DFT results

Compound	Symmetry	Case	observed	Functional	Remark	Result
Cd2HgZn3Se6	P3m1	-	-	Stillinger-Weber (force field)	-	single-crystal elastic constant C44 21.65 GPa
1T-HfSe2	-	-	-	DFT-LDA	-	single-crystal elastic constant C44 15.34 GPa
TiAs	Fm-3m, no. 225	-	-	r²SCAN	-	single-crystal elastic constant C44 48.51 GPa; Hill-averaged Poisson ratio 0.259; vL (polycrystal) 6.103 km s⁻¹; polycrystalline transverse sound velocity 3.479 km s⁻¹; θD from the mean sound velocity 444.9 K
CsCl-type ThBi	-	-	-	GGA-PBEsol	-	single-crystal elastic constant C44 36.65 GPa; Hill-averaged Poisson ratio 0.346; vL (polycrystal) 3.102 km s⁻¹; polycrystalline transverse sound velocity 1.504 km s⁻¹; θD from the mean sound velocity 163.1 K
LaMn2Co3	P6/mmm, no. 191	-	-	MACE-MPA-0 (machine-learned potential)	-	single-crystal elastic constant C44 45.23 GPa; Hill-averaged Poisson ratio 0.321; vL (polycrystal) 4.683 km s⁻¹; polycrystalline transverse sound velocity 2.406 km s⁻¹; θD from the mean sound velocity 323.5 K
Pb4MgSnTe6	P-3m1, no. 164	with the lattice vectors of Pb4CdSnTe6	-	MACE-MPA-0 (machine-learned potential)	-	single-crystal elastic constant C44 28.90 GPa
Fe2CoPd	P4/mmm, no. 123	-	-	EAM (force field)	-	single-crystal elastic constant C44 98.70 GPa
scheelite-type PbWO4	I4_1/a, no. 88	-	-	PET-OMAD-S (machine-learned potential)	-	single-crystal elastic constant C44 21.24 GPa; Hill-averaged Poisson ratio 0.352; vL (polycrystal) 3.442 km s⁻¹; polycrystalline transverse sound velocity 1.644 km s⁻¹; θD from the mean sound velocity 223.9 K
CoCu	P63/mmc	-	-	SevenNet-0 (machine-learned potential)	-	single-crystal elastic constant C44 39.92 GPa; Hill-averaged Poisson ratio 0.347; vL (polycrystal) 4.931 km s⁻¹; polycrystalline transverse sound velocity 2.384 km s⁻¹; θD from the mean sound velocity 354.2 K
wurtzite InSb	P6_3mc, no. 186	starting from the wurtzite structure	InSb (F-43m): Poisson's ratio = 0.298 (isotropic average of measured elastic constants), Knoop hardness = 2.2 GPa, longitudinal speed of sound = 3.59 km/s (293 K), transverse speed of sound = 1.91 km/s (293 K); InSb (sphalerite, F-43m): Debye temperature = 204 K (300 K)	r²SCAN+SOC	doubtful	single-crystal elastic constant C44 16.99 GPa; Hill-averaged Poisson ratio 0.290; empirical-model Hv 3.195 GPa; vL (polycrystal) 3.581 km s⁻¹; polycrystalline transverse sound velocity 1.948 km s⁻¹; θD from the mean sound velocity 197.4 K
In2NAs	P-4m2	-	-	GGA-PBE	-	single-crystal elastic constant C44 33.85 GPa; Hill-averaged Poisson ratio 0.346; empirical-model Hv 3.781 GPa; vL (polycrystal) 4.214 km s⁻¹; polycrystalline transverse sound velocity 2.046 km s⁻¹; θD from the mean sound velocity 243.9 K
BaSrNb2O6	P4/mmm, no. 123	-	-	SevenNet-l3i5 (machine-learned potential)	-	single-crystal elastic constant C44 53.09 GPa
Ba2SrHf3O9	P4/mmm, no. 123	-	-	SevenNet-l3i5 (machine-learned potential)	-	single-crystal elastic constant C44 84.35 GPa; Hill-averaged Poisson ratio 0.247; vL (polycrystal) 6.055 km s⁻¹; polycrystalline transverse sound velocity 3.508 km s⁻¹; θD from the mean sound velocity 473.9 K
MnCo3	P-6m2, no. 187	-	-	MEAM (force field)	-	single-crystal elastic constant C44 58.69 GPa; Hill-averaged Poisson ratio 0.329; vL (polycrystal) 5.718 km s⁻¹; polycrystalline transverse sound velocity 2.888 km s⁻¹; θD from the mean sound velocity 430.1 K
bcc W	-	-	C44 = 151 GPa (bcc, single crystal, 298 K)	r²SCAN	-	single-crystal elastic constant C44 146.5 GPa
MoPb2	P6_222, no. 180	-	-	r²SCAN	-	single-crystal elastic constant C44 47.13 GPa; Hill-averaged Poisson ratio 0.307; vL (polycrystal) 3.514 km s⁻¹; polycrystalline transverse sound velocity 1.853 km s⁻¹; θD from the mean sound velocity 219.9 K